When Hg3Au2Ir3Te6 (Cmcm) is calculated with r²SCAN, the enthalpy of formation is -0.18 eV atom⁻¹.
We ran r²SCAN on tetragonal Be2CuCo (P4/mmm) and found that its enthalpy of formation is -0.19 eV atom⁻¹.
Experimentally, Bi2O2Se (I4/mmm) has a formation enthalpy of -437.7 kJ/mol (298 K, temperature dependence of measured decomposition pressure). We ran r2SCAN+rVV10 on Bi2O2Se (I4/mmm) and found that its enthalpy of formation is -1.11 eV atom⁻¹.
We ran r2SCAN+rVV10 on cubic In16IrSb16 (I-43m) and found that its enthalpy of formation is -0.09 eV atom⁻¹.
We ran r2SCANh on monoclinic WLu2O6 (P2/c) and found that its enthalpy of formation is -3.28 eV atom⁻¹.
When rhombohedral Hf6Na2N7 (R-3m) is calculated with r2SCAN+rVV10, the enthalpy of formation is -1.63 eV atom⁻¹.
When monoclinic NbSr2Rb3O6 (C2/m) is calculated with r2SCAN+rVV10, the enthalpy of formation is -2.58 eV atom⁻¹.
When rhombohedral GaCu6Ge (R-3m) is calculated with r²SCAN, the enthalpy of formation is -0.01 eV atom⁻¹.
When triclinic RuBiO5 (P1) is calculated with r2SCAN+rVV10, the enthalpy of formation is -0.92 eV atom⁻¹.
We ran r2SCAN+rVV10 on orthorhombic GeSi2O6 (Pbcn) and found that its enthalpy of formation is -2.54 eV atom⁻¹.
When monoclinic Cu3PSe2S2 (C2) is calculated with r²SCAN, the enthalpy of formation is -0.28 eV atom⁻¹.
We ran r2SCAN+rVV10 on monoclinic In8Te12S3 (C2/c) and found that its enthalpy of formation is -0.46 eV atom⁻¹.
When triclinic LiCu4Mg5S5O20F5 (P-1) is calculated with r²SCAN, the enthalpy of formation is -2.00 eV atom⁻¹.
We ran r2SCAN+rVV10 on monoclinic AlGaZnLi2S5 (P2_1) and found that its enthalpy of formation is -1.25 eV atom⁻¹.
When tetragonal AlCuTe2 (I-42d) is calculated with r²SCAN, the enthalpy of formation is -0.42 eV atom⁻¹.
When orthorhombic Mg5Y6Si4 (Immm) is calculated with r²SCAN, the enthalpy of formation is -0.41 eV atom⁻¹.
When K2AcF5 (Cmcm) is calculated with r²SCAN, the enthalpy of formation is -3.67 eV atom⁻¹.
We ran r²SCAN on tetragonal ordered SrZr0.5Ti0.5N2 (P4mm) and found that its enthalpy of formation is -1.58 eV atom⁻¹.
We ran r²SCAN on Hf3Co34Ga33 (P4/m) and found that its enthalpy of formation is -0.20 eV atom⁻¹.
We ran r2SCAN+rVV10 on triclinic Al7Sb2Te8 (P1) and found that its enthalpy of formation is -0.43 eV atom⁻¹.
We ran r²SCAN on hexagonal MnTaGe (P-62m) and found that its enthalpy of formation is -0.34 eV atom⁻¹.
We ran r2SCAN+rVV10 on monoclinic RuC16S7F48 (Cm) and found that its enthalpy of formation is -1.15 eV atom⁻¹.
In the lab, InTe (I4/mcm) shows a formation enthalpy of -17.2 kcal/mol (298 K). When rhombohedral InTe (R3m) is calculated with r²SCAN, the enthalpy of formation is -0.48 eV atom⁻¹.
When Fe7Ge4 (Cmcm) is calculated with r²SCAN, the enthalpy of formation is 0.03 eV atom⁻¹.
When Rb2Au (P42/mnm) is calculated with r²SCAN, the enthalpy of formation is -0.16 eV atom⁻¹.
When orthorhombic LuP2O2N3 (Pnma) is calculated with r²SCAN, the enthalpy of formation is -1.80 eV atom⁻¹.
When La5Pt2Bi5 (P-3m1) is calculated with r2SCAN+D4, the enthalpy of formation is -1.18 eV atom⁻¹.
We ran r2SCAN+rVV10 on orthorhombic Ti4AlGe2AsO16 (Pmma) and found that its enthalpy of formation is -2.71 eV atom⁻¹.
We ran r²SCAN on tetragonal ReAuN2 (P4_2/mmc) and found that its enthalpy of formation is 0.36 eV atom⁻¹.
We ran r²SCAN on trigonal Pt6PdNi2 (P-31m) and found that its enthalpy of formation is -0.09 eV atom⁻¹.
Experiment gives WO3 (P21/c) a formation enthalpy of -843.5 kJ/mol. When WO3 (R3c) is calculated with r2SCAN+U, the enthalpy of formation is -2.20 eV atom⁻¹.
We ran r²SCAN on rhombohedral WTi19Li9Na2B48 (R3m) and found that its enthalpy of formation is -0.87 eV atom⁻¹.